DFT results

rhombohedral AlCdSbSe (space group R3m, No. 160)
functional: DFT (r2SCAN)
ΘD (elastic): 240.0 K

PtBi2 (space group C2/m)
functional: DFT (r2SCAN)
ΘD (elastic): 100.7 K
expt.: PtBi2 (cubic beta phase, Pa-3): Debye temperature = 199 K (single crystal, calorimetric, relaxation calorimetry)

BeMgO2 (space group I-42d)
functional: DFT (r2SCAN)
ΘD (elastic): 801.8 K

BiY2FeO6 (space group R3)
functional: DFT (r2SCAN)
remark: not the ground state
ΘD (elastic): 385.8 K

BaAuSeF (space group P4/nmm)
functional: DFT-LDA
ΘD (elastic): 199.2 K

CdTiWO6 (space group P-31c)
functional: DFT (PBEsol)
ΘD (elastic): 410.1 K

cubic HfMnCoRh intermetallic (space group F4̄3m, No. 216)
functional: DFT (r2SCAN)
ΘD (elastic): 338.9 K

monoclinic HgPbSrO₂Cl₂ (space group Cm, No. 8), in the BaPbHgO₂Cl₂ lattice
functional: DFT (PBEsol)
ΘD (elastic): 142.1 K

orthorhombic Ba₄CuPdSi₆ (barium copper palladium silicide) (space group Fmm2, No. 42)
functional: DFT (r2SCAN)
ΘD (elastic): 305.0 K

cubic UPtSn intermetallic (space group F4̄3m, No. 216)
functional: DFT (PBEsol)
ΘD (elastic): 205.9 K
expt.: Debye temperature = 185 K (MgAgAs type)

tetragonal WMn₂Ge (tungsten manganese germanide) (space group P4/mmm, No. 123)
functional: DFT (PBEsol)
ΘD (elastic): 424.8 K

HgAt2 (space group I-42d)
functional: DFT (PBEsol)
ΘD (elastic): 77.28 K

cubic VRhTe (vanadium rhodium telluride) (space group F4̄3m, No. 216)
functional: DFT (r2SCAN)
ΘD (elastic): 243.0 K

cubic AuZn₅ intermetallic (space group F4̄3m, No. 216)
functional: PET-MAD-S 1.6 (machine-learned potential)
ΘD (elastic): 218.2 K

orthorhombic TaPt₃ intermetallic (space group Pmmn, No. 59)
functional: hybrid DFT (HSE06)
ΘD (elastic): 293.3 K

trigonal KCsGe₂Sb₂ (space group P3m1, No. 156)
functional: DFT (PBEsol)
ΘD (elastic): 194.1 K